First-principles data

r²SCAN+rVV10 predicts that Sr2BiTaO6 in No. 25 (remark: doubtful) has a directionally averaged hole effective mass (harmonic mean) of 1.123 m₀.
SevenNet-l3i5 (machine-learned potential) predicts that MgAgZnSb in No. 216 (remark: without LO-TO splitting) has a maximum zone-center phonon frequency (no LO-TO splitting) of 128 cm⁻¹.
SCAN gives SnSi5C2Ge4 in No. 8 (+1.6% axial strain in the [100] direction) an average volume per atom of 18 Å³ per atom.
DFT (r2SCAN) predicts that TiAlN2 in No. 123 has a frequency of the lowest Γ-point optical mode (negative values denote imaginary frequencies) of 285.9 cm⁻¹.
DFT-PBE gives Ru4PtCu4Al3 in No. 8 (+1% isotropic strain within the (001) plane) a longest Pt bond length in the first coordination shell of 2.617 Å and a perpendicular strain ε⊥ along the (001) normal of -1.115 %.
Measurements on FeCl2 (R-3m) find a saturation moment per atom of 1.467 μB (single crystal, in a saturating field, 4.2 K, saturation magnetisation above the metamagnetic transition). rev-vdW-DF2 predicts that 1T-ferrous chloride in No. 164 (initial symmetry C2/m) has a magnetic moment per atom of 1.3 Bohr magnetons per atom.
RPBE predicts that BiPb2TaO6 in Fm-3m has a theoretical minimum vertical band gap of 1.159 eV.
PW91 predicts that hcp nickel (remark: doubtful) has an avg. Fermi velocity vF of 2.116 10⁵ m/s.
PET-OMat-S (machine-learned potential) gives TiNbRu2 in P4/mmm an arithmetic mean of the Voigt and Reuss shear moduli of 81.19 GPa, a Young's modulus (Voigt–Reuss–Hill average) of 216.6 GPa, a C11 of 342.2 GPa, a C12 of 135.1 GPa, a C13 of 173.7 GPa and a C33 of 302.6 GPa.
DFT-PBEsol predicts that MgCd2ZnS4 in No. 160 has a ΘD (elastic) of 262.5 K.
PET-OMAD-S+D3(BJ) (machine-learned potential) gives arsenic(III) sulfide in No. 12 a frequency of the lowest Γ-point optical mode (negative values denote imaginary frequencies) of 67.90 cm⁻¹.
MACE-MPA-0 (machine-learned potential) gives TaCrC2 in No. 187 a B0 of 168 GPa.
AM05 gives Na2I3 in R-3c (at 8 GPa) a density of states within about 0.2 eV of the Fermi energy of 0.604 states/eV per atom.
MS2 predicts that La2TiFeO6 in No. 148 (-2% isotropic strain within the (0001) plane) has a magnetic moment per atom of 0.0 Bohr magnetons per atom.
DFT (LDA) predicts that KLiTe in No. 129 (+3% equibiaxial strain in (001), other strain components zero) has an effective mass of electrons of 0.23 m₀.
PET-OMat-S (machine-learned potential) gives LiVSSe in Cm an enthalpy of formation of -1.0 eV per atom.